DFT-HSE06 gives CsAgB$_{2}$Se$_{4}$ (Ima2, orthorhombic) a calculated E$_{g}$^dir of 2.99 eV.

DFT-r2SCAN predicts that Sc$_{5}$OsSn$_{3}$ (P6$_{3}$/mcm, hexagonal) has a site magnetic moment (max.) of 0.21 Bohr magnetons, a magnetization of 0.00 T, an unsigned degree of spin polarisation at E$_{F}$ of 0.0 % and an energy by which FM order is favored over the best competing order of -3 meV per magnetic atom.

DFT-r2SCAN gives Na$_{5}$BiUO$_{8}$ (Pmmm, orthorhombic) a V/N of 14 Å³/atom.

DFT-r2SCAN predicts that LiAuO (I4/mmm, tetragonal) has a crystal density of 9.11 g/cm3, a decomposition energy (negative if stable) of 97 meV per atom and an atomization energy per atom of 3.69 eV per atom.

DFT-r2SCAN gives Sr3Mn2Sb2Te2 (R3m) a V/N of 33 Å³/atom.

DFT-r2SCAN gives OsBe5 (F-43m) a V/N of 9 Å³/atom.

DFT-r2SCAN predicts that BaFe$_{2}$(PO$_{4}$)$_{2}$ (C2, monoclinic) has a V/N of 14 Å³/atom.

DFT-r2SCAN gives K2(AsF6)F (Cmcm) a formation enthalpy of -2.6 eV per atom.

DFT-PBE gives MnOs (P6$_{3}$/mmc, hexagonal) a site magnetic moment (max.) of 2.12 Bohr magnetons, a magnetization of 0.00 T, an unsigned degree of spin polarisation at E$_{F}$ of 0.0 % and an energy by which FM order is favored over the best competing order of -96.4 meV per magnetic atom.

DFT-r2SCAN predicts that RbCr$_{2}$H$_{5}$S (Amm2, orthorhombic) has a crystal density of 2.44 g/cm3 and an atomization energy per atom of 2.74 eV per atom.

DFT-r2SCAN gives CaCu$_{2}$O$_{3}$ (Pmmn, orthorhombic) a crystal density of 4.89 g/cm3, a decomposition energy (negative if stable) of 34 meV per atom and an atomization energy per atom of 4.63 eV per atom.

the learned potential PET-MAD, at its own relaxed structure and not DFT's gives Sr$_{3}$RhTe$_{2}$ (P$\bar{3}$m1, trigonal) a relaxed volume (MLIP only) of 34.23 Å³/atom, a formation energy E$_{f}$ from a purely MLIP-based relaxation of -1.158 eV per atom and a MLIP E$_{hull}$ (MLIP-relaxed structure) of 319 meV per atom.

r2SCAN+rVV10 predicts that skutterudite cobalt triarsenide (Im$\bar{3}$, cubic) has a V/N of 17 Å³/atom. In the lab, it shows a volume of 17.26 Å³/atom (diffraction).

r2SCAN+rVV10 predicts that RbCoCl3 (Pm-3m) has a site magnetic moment (max.) of 2.53 Bohr magnetons and a magnetization of 0.00 T. When RbCoCl3 (P63/mmc) is measured, the ordered moment is 3.19 μB (for Co, 1.5 K, neutron powder diffraction).

r2SCAN+rVV10 gives Ga$_{2}$VSe$_{4}$ (P$\bar{3}$m1, trigonal) a magnetic moment per atom of 0.0 μB/atom.

DFT-PBE predicts that CsAuTe (Pmma, orthorhombic) has a V/N of 45 Å³/atom. In the lab, it shows a volume of 39.55 Å³/atom (diffraction).